First-principles data

- Ti₂NbAl₃ intermetallic (space group No. 65): optB86b-vdW average volume per atom 16.2 Å^3/atom
- ordered Sn₀.₁₂₅Si₀.₃₇₅Ge₀.₅ (space group No. 156), at 1 GPa: HSE06 average volume per atom 22.8 Å^3/atom
- La6Cu2SiGeSe14 (space group P3): PET-MAD-S 1.6 (machine-learned potential) average volume per atom 25.8 Å^3/atom
- calcium tin sulfide (CaSnS₂) (space group No. 123), -3% biaxial strain in the (001) plane: optB88-vdW average volume per atom 22.9 Å^3/atom
- TeOF₂ (space group No. 1): PET-OMat-S+D3(BJ) (machine-learned potential) average volume per atom 16.4 Å^3/atom [measured: TeOF2 (P21): volume 15.07 Å³/atom (diffraction)]
- MgCN₂ (space group No. 166), +2% biaxial strain in the (11-20) plane: PBEsol average volume per atom 11.1 Å^3/atom
- HfPtPdAu intermetallic (space group No. 119): BEEF-vdW average volume per atom 17.2 Å^3/atom
- TiSTe (space group No. 187): r2SCAN+rVV10 average volume per atom 23.1 Å^3/atom